compound, space group, case, method, volume [A^3/atom], experimental value
Zr2Ta2WRe, C2/m, -, PBEsol, 18.6, -
Cs6OCl4, R-3c, -2% biaxial strain in the (0001) plane, PBE, 39.8, unstrained Cs6OCl4 (R-3c): volume 38.18 Å³/atom (diffraction)
CuPt-ordered InGaP2, R3m, -, AM05, 23.2, -
PbSi3Ge4, P3m1, -, PBEsol, 23.5, -
LiCoZr2F11, C2/m, -, PBE+U, 14.0, -
Mg5ZnO6, Cmmm, +1% (001) biaxial strain, LDA, 9.4, -
Sn2GeSi, Pmm2, +1.5% (001) biaxial strain, PET-OMat-S (machine-learned potential), 29.3, -
AlCu, P2_1/m, +1% (010) biaxial strain, PET-MAD-S 1.6 (machine-learned potential), 13.6, unstrained AlCu (C2/m): volume 14.03 Å³/atom (diffraction)
WMoO6, P4mm, +1% (001) biaxial strain, PBE, 14.6, -
cubic perovskite lead metastannate, Pm-3m, -, r2SCAN, 13.4, PbSnO3 (Fd-3m): volume 15.39 Å³/atom (diffraction)
CoPtGeSi, P2_1, -, PBE, 14.2, -
BaNiSnTe4, I-4, +1.5% biaxial strain in the (001) plane, PBE, 32.8, -